crystal, symmetry, case, theory, remark, result, measured
Th3P4-type Hf₃N₄, -, -, r²SCANh, -, second-order elastic constant C33 413 GPa; second-order elastic constant C44 108 GPa; second-order elastic constant C66 108 GPa, -
Na₂CdSnS₄, C2, using the r2SCAN-rVV10 relaxed structure, DFT-HSE06, -, calculated energy gap 3.0 eV, -
C40 VSi₂, -, -, revTPSS, -, magnetization M 0.0 μB per atom, -
CaCu5-type LaNi₅, -, -, vdW-DF3-opt2, -, a-axis length 4.960 Å; length of lattice vector c 3.950 Å, a = 5.018 Å (X-ray diffraction)
SrBi₂O₆, P3̄1m, -, rev-vdW-DF2, -, formation energy -1.5 eV atom⁻¹, -
rhombohedral BiFeO3, R3c, -, vdW-DF2, -, average volume per atom 14 A^3/atom, volume 12.48 Å³/atom (diffraction)
AgVO₂(IO₃)₂, Pccn, -, BLYP, it relaxed far from the starting structure, formation energy -0.8 eV atom⁻¹, -
YFe3, R-3m, -, rev-vdW-DF2, -, magnetization M 1.3 μB per atom, net moment 1.22 μB/atom (at a low temperature)
LuIr2, Fd-3m, -, "r²SCAN+rVV10, corrected for spin-orbit coupling", -, formation energy -0.9 eV atom⁻¹, -
Mg₇Si₄O₁₄(OH)₂, C2, -, rev-vdW-DF2, -, a-axis length 10.254 Å; unit-cell parameter b 11.666 Å; length of lattice vector c 5.699 Å; lattice angle β 126.47 °, -
terbium iron garnet (Tb₃Fe₅O₁₂), -, -, DFT-HSE06, 4f moments left out, spin moment per Fe atom 4.02 Bohr magnetons, -
Cs₃Sb₂Br₉, P3̄m1, -, DFT-PBEsol, -, average volume per atom 37 A^3/atom, volume 37.80 Å³/atom (diffraction)
V₂AlC MAX phase, P6₃/mmc, -, OFR2, -, formation energy -0.6 eV atom⁻¹, "formation enthalpy -188.3 kJ/mol (298 K, from measured equilibrium temperature)"
Cr₂GaC, P6₃/mmc, -, r²SCAN+D3, -, average volume per atom 12 A^3/atom, -
chalcopyrite ZnSiP₂, -, -, r²SCAN+D4, -, average volume per atom 19 A^3/atom, -
otavite (CdCO₃), R3̄c, -, "vdW-DF2, Reuss's bound, as under hydrostatic pressure", -, bulk modulus K 82 GPa, "bulk modulus 97 GPa (calcite structure, powder, 300 K, high-pressure energy-dispersive XRD)"
BaMn₂As₂, I4/mmm, -, DFT-PBE, in its own antiferromagnetic order, magnetization M 0.0 μB per atom, -
O'3-NaNiO₂, C2/m, -, "PBE+D3, Reuss's bound, as under hydrostatic pressure", -, bulk modulus K 116 GPa, "bulk modulus 119.6 GPa (monoclinic Jahn-Teller distorted layered, 290 K, high-pressure neutron powder diffraction)"
tetragonal Nb₅Ge₃, -, -, HSEsol, -, magnetization M 0.0 μB per atom, -
chalcopyrite AgGaS2, I-42d, -, DFT-r2SCAN, the highest polar mode's, ω_TO(Γ) 360 cm^-1, -
LiInS₂, Pna2₁, structure from r2SCAN relaxation, mTASK, -, calculated energy gap 4.2 eV, "band gap 3.57 eV (orthorhombic wurtzite-type (beta-NaFeO2 type), single crystal, 300 K, optical absorption edge)"
Heusler Co₂TiSn, -, -, "MACE-MPA-0 (a learned potential that was trained on PBE), at its own relaxed structure and not DFT's", -, average volume per atom 14 A^3/atom, volume 13.96 Å³/atom (diffraction)
K₂Mo₂O₇, P1̄, -, HSE06+D3, -, calculated min. direct gap 5.01 eV, -
Heusler Rh₂MnSn, -, -, RPBE, -, spin moment per Rh atom 0.00 Bohr magnetons; spin moment per Mn atom 3.85 Bohr magnetons, -